AgNi3Al4 in Cmmm by r²SCAN -> crystallographic density D_x 6.363 g/cc, average distance from each atom to its closest neighbor 2.525 Å, unit-cell parameter a 6.083 Å, b 11.86 Å, lattice parameter c 2.834 Å, mean distance between the silver site and the 14 closest atoms 2.791 Å
Pb₃Ge₂Se₂Te₃ in No. 44 by r²SCAN -> crystallographic density D_x 7.100 g/cc, average distance from each atom to its closest neighbor 2.905 Å, unit-cell parameter a 4.309 Å, b 6.220 Å, lattice parameter c 22.82 Å, mean distance between the germanium site and the 6 closest atoms 3.091 Å
SrCaRh₃Mg in No. 160 by r²SCAN -> crystallographic density D_x 6.611 g/cc, average distance from each atom to its closest neighbor 2.816 Å, average distance d_avg from Ca to the 16 nearest atoms 3.246 Å, average distance d_avg from Sr to the 16 nearest atoms 3.246 Å
Li₃GaI₄ in No. 139 by r²SCAN -> crystallographic density D_x 4.162 g/cc, average distance from each atom to its closest neighbor 3.008 Å, unit-cell parameter a 6.245 Å, lattice parameter c 12.24 Å, average distance d_avg from Li to the 6 nearest atoms 3.086 Å
BiSI (bismuth sulfoiodide) in No. 156 by HSE06+D3 -> crystallographic density D_x 6.098 g/cc, average distance from each atom to its closest neighbor 2.892 Å, unit-cell parameter a 4.140 Å, lattice parameter c 6.750 Å, mean distance between the iodine site and the 3 closest atoms 3.213 Å; vs expt.: BiSI (paraelectric phase I, Pnma): density = 6.6 g/cm³
V3InO6 in R3 by r²SCAN -> crystallographic density D_x 5.650 g/cc, average distance from each atom to its closest neighbor 1.994 Å, unit-cell parameter a 5.151 Å, lattice parameter c 13.96 Å, mean distance between the indium site and the 6 closest atoms 2.192 Å
ordered In₀.₅Ga₁.₅SSe₂ in No. 1 by HSE06 -> crystallographic density D_x 4.530 g/cc, average distance from each atom to its closest neighbor 2.328 Å, unit-cell parameter a 6.760 Å, b 6.766 Å, lattice parameter c 6.884 Å, average distance d_avg from Ga to the 4 nearest atoms 2.399 Å
Mo₂TiS₃Se₃ in No. 156 by rVV10 -> crystallographic density D_x 5.262 g/cc, average distance from each atom to its closest neighbor 2.489 Å, unit-cell parameter a 3.381 Å, lattice parameter c 18.26 Å, mean distance between the molybdenum site and the 6 closest atoms 2.528 Å
Ba₂LuAgO₄ in No. 123 by HSE06 -> crystallographic density D_x 6.584 g/cc, average distance from each atom to its closest neighbor 2.263 Å, unit-cell parameter a 4.283 Å, lattice parameter c 8.544 Å, mean distance between the lutetium site and the 6 closest atoms 2.182 Å
ordered Ba₂SeBr₀.₅Cl₁.₅ in No. 8 by r²SCAN -> crystallographic density D_x 4.210 g/cc, average distance from each atom to its closest neighbor 3.154 Å, unit-cell parameter a 18.60 Å, b 4.965 Å, lattice parameter c 8.607 Å, conventional unit-cell parameter β 117.6 °
Ba₄RhAsCl₂ in No. 10 by r²SCAN -> crystallographic density D_x 4.726 g/cc, average distance from each atom to its closest neighbor 3.174 Å, unit-cell parameter a 7.984 Å, b 4.617 Å, lattice parameter c 8.067 Å, conventional unit-cell parameter β 109.4 °
Li2TeO3 in P321 by r²SCAN -> crystallographic density D_x 4.073 g/cc, average distance from each atom to its closest neighbor 1.962 Å, unit-cell parameter a 5.291 Å, lattice parameter c 6.373 Å, mean distance between the lithium site and the 6 closest atoms 2.398 Å
ThCr2Si2-type SrCo₂Si₂ by r²SCAN -> crystallographic density D_x 5.252 g/cc, average distance from each atom to its closest neighbor 2.432 Å, unit-cell parameter a 3.904 Å, lattice parameter c 10.86 Å, mean distance between the strontium site and the 16 closest atoms 3.270 Å; vs expt.: a = 3.974 Å (powder X-ray diffraction)
ordered TiTa₀.₅Nb₁.₅ in No. 65 by r²SCAN -> crystallographic density D_x 8.696 g/cc, average distance from each atom to its closest neighbor 2.819 Å, unit-cell parameter a 4.612 Å, b 13.97 Å, lattice parameter c 3.293 Å, mean distance between the niobium site and the 8 closest atoms 2.844 Å
Hf₃FeAl₄ in No. 123 by GGA-PBEsol -> crystallographic density D_x 8.818 g/cc, average distance from each atom to its closest neighbor 2.762 Å, unit-cell parameter a 2.952 Å, lattice parameter c 15.11 Å, mean distance between the hafnium site and the 14 closest atoms 3.084 Å
Hf₃VCN₃ in No. 107 by r²SCAN (remark: not the ground state) -> crystallographic density D_x 11.65 g/cc, average distance from each atom to its closest neighbor 2.220 Å, unit-cell parameter a 4.513 Å, lattice parameter c 8.960 Å, mean distance between the vanadium site and the 6 closest atoms 2.256 Å